Computed values

NaSnS2 (Imma); SevenNet-l3i5 (machine-learned potential); ΔEf -0.72 eV atom⁻¹
ordered Sn0.5Si0.5C (P3m1); PBEsol; ΔEf 0.94 eV atom⁻¹
molybdenum nitride MoN (P63/mmc), (10-10) in-plane biaxial strain of -1.6%; PBE; volume per atom 9.9 A^3/atom [expt.: unstrained MoN (P63mc): volume = 10.01 Å³/atom (diffraction)]
antifluorite PbMg2; PBE; lowest zone-center optical phonon frequency (negative if imaginary) 164.2 1/cm
ordered Si0.5Ge0.3Sn0.2 (R3m), (0001) in-plane biaxial strain of +0.75%; GFN1-xTB (tight binding); volume per atom 24.8 A^3/atom
GeSb2Te4, isolated sheet, in-plane strain: +2%, biaxial; r2SCAN (remark: doubtful); electron affinity χ 4.47 eV
tungsten zirconium sulfide WZrS4 (P-3m1); GFN1-xTB (tight binding) (remark: doubtful: it relaxed to a cell whose proportions differ from the given one's by over 8%); lowest zone-center optical phonon frequency (negative if imaginary) 15.98 1/cm
copper sulfide Cu2S (Pn-3m); PET-OMAD-S+D3(BJ) (machine-learned potential); volume per atom 18.7 A^3/atom [expt.: Cu2S (P43212): volume = 15.02 Å³/atom (diffraction)]
CdBe3S2Se2 (R3m); PBE; harmonic average of the effective mass of holes over crystal directions 0.487 m_0
AlIn2N2As (Pm); PBEsol; ΔEf -0.13 eV atom⁻¹
TiW2NbSi4 (Pmm2), +0.8% uniaxial strain along [100]; PBE; density of states within about 0.2 eV of the Fermi energy 0.471 states/eV per atom; E(ε) − E(0) 0.363 meV atom⁻¹; uniaxial stress (+ tensile, − compressive) 1.042 GPa
ordered PdGe0.5Si0.5 (P21/m), under uniaxial strain of +2.25% in the [010] direction, other dimensions fixed; PBE; density of states within about 0.2 eV of the Fermi energy 0.284 states/eV per atom
InSbNi2O6 (R3); r2SCAN (remark: without LO-TO splitting); highest Γ-point phonon frequency 680 1/cm [expt.: highest zone-centre phonon = 702 cm⁻¹ (single crystal, 300 K, polarized Raman scattering)]
intermetallic PdAg3Sn4 (P2/m); vdW-DF2; density of states within about 0.2 eV of the Fermi energy 0.472 states/eV per atom
strontium titanium niobium oxide Sr2TiNbO6 (P4/mmm), under an applied pressure of 4 GPa; PBE; a-axis length 3.973 Å; lattice parameter c 7.935 Å; calculated density 5.461 g/cc; avg. NN distance rNN 2.128 Å; shortest Nb–X distance (X in the first shell) 1.987 Å; maximum distance from Nb to its first-shell neighbors 2.000 Å
vanadium nitride VN (P63/mmc); GFN1-xTB (tight binding); volume per atom 7.8 A^3/atom [expt.: VN (Fm-3m): volume = 8.82 Å³/atom (293 K, diffraction)]